Simulation summary

## Ge2Te5V2 in No. 164, -1% biaxial strain in the (0001) plane
rVV10 results
calculated bandgap: 0.00 eV

## Mo2SSe2Te in No. 156
DFT (LDA) results
calculated bandgap: 0.39 eV

## As3In4P in No. 215, -0.8% uniaxial strain along [111]
DFT (LDA) results
calculated bandgap: 0.00 eV

## SeTeZr, two-dimensional crystal
DFT-PBEsol results
calculated bandgap: 0.36 eV

## hafnium zirconium nitride (Hf4ZrN5) in No. 87, -1.6% biaxial strain in the (001) plane
DFT-PBEsol results
calculated bandgap: 0.00 eV

## BiI6Sb, two-dimensional crystal, -2% uniaxial strain along a shortest lattice vector
DFT-PBE results
calculated bandgap: 2.32 eV

## PbVO3 in P4mm, +0.75% biaxial strain in the (001) plane
DFT-PBE results
calculated bandgap: 0.43 eV

## Sc2Se2Te, two-dimensional crystal, +1.2% biaxial strain in its plane
PBE+SOC results
calculated bandgap: 0.93 eV

## GeO4Sn in No. 65, +0.75% shear strain between [100] and [001]
GW (G0W0@PBE) results
calculated bandgap: 2.66 eV

## kyawthuite (BiO4Sb)
HSE06@PBE results
calculated bandgap: 4.13 eV

## barium zirconium hafnium oxide (Ba2ZrHfO6) in No. 123, started as P4mm
SCAN results
calculated bandgap: 3.78 eV

## C3GeSi2 in No. 156
HSE06+D3(BJ) results
calculated bandgap: 2.17 eV

## skippenite (Bi2Se2Te) in No. 166
PBE+D3(BJ) results
calculated bandgap: 0.51 eV
experiment: Bi2Se2Te (alloy, R-3m): band gap 0.25 eV (ARPES at 10-80 K)

## Ge3O8Zr in No. 21
GW (G0W0@PBE) results
calculated bandgap: 4.14 eV

## Al2CdGa2MgO8 in No. 44, -1% uniaxial strain along [100]
DFT-PBEsol results
calculated bandgap: 2.77 eV

## stishovite (SiO2) in P42/mnm
DFT-PBE results
calculated bandgap: 5.22 eV
experiment: optical gap 8.75 eV (single crystal, 290 K, optical absorption threshold)

## ruthenium niobium oxide (RuNbO4) in No. 65, +1.6% uniaxial strain along [100]
DFT-PBE results
calculated bandgap: 0.00 eV

## magnesium zinc oxide (MgZnO2) in No. 156, at 7.5 GPa
LAK results
calculated bandgap: 2.29 eV
experiment: Mg0.5Zn0.5O (alloy): band gap 4.5 eV (film)

## SSeZn2 in No. 115
HSE06@PBE results
calculated bandgap: 2.53 eV

## GeO3Sn in No. 38, at 7.5 GPa
GW (G0W0@LDA) results
calculated bandgap: 3.18 eV

## hafnium zirconium carbide (Hf3Zr3C4) in No. 156, on the lattice of Hf3Ti3C4
DFT (r2SCAN) results
calculated bandgap: 0.00 eV

## scandium titanium telluride (Sc6TiTe2) in No. 189
hybrid DFT (HSE06) results
remark: doubtful: the step to a band edge, which was taken from another method's bands, may not hold here
calculated bandgap: 0.00 eV

## O4SiSn in No. 216
DFT (r2SCAN) results
calculated bandgap: 3.75 eV

## Cl2CsITi in No. 123, -0.75% uniaxial strain along [100]
LDA (VWN) results
calculated bandgap: 0.00 eV

## InSbO2 in R-3m, on the lattice of InNbO2
DFT-PBEsol results
calculated bandgap: 0.00 eV

## AsGaP2, two-dimensional crystal, +0.75% uniaxial strain along a shortest lattice vector
DFT-PBEsol results
calculated bandgap: 0.32 eV

## WMoSe4, sheet, -0.8% biaxial strain in its plane
HSE06@PBE results
calculated bandgap: 2.03 eV

## cadmium zinc fluoride (CdZnF4), two-dimensional crystal
rSCAN results
calculated bandgap: 4.63 eV

## SSeSn in No. 11, +0.8% biaxial strain in the (100) plane
PBE+D3 results
calculated bandgap: 0.62 eV
experiment: SSeSn (alloy, P-3m1): band gap 1.59 eV (nanostructure, diffuse reflectance)

## L11 CuPt in No. 166, +1% uniaxial strain along [0001]
DFT (LDA) results
calculated bandgap: 0.00 eV

## ScAl3C3 in P63/mmc, +0.75% biaxial strain in the (0001) plane
DFT-PBEsol results
calculated bandgap: 0.00 eV

## rhombohedral Br3CsGe
GW (G0W0@PBE) results
calculated bandgap: 1.22 eV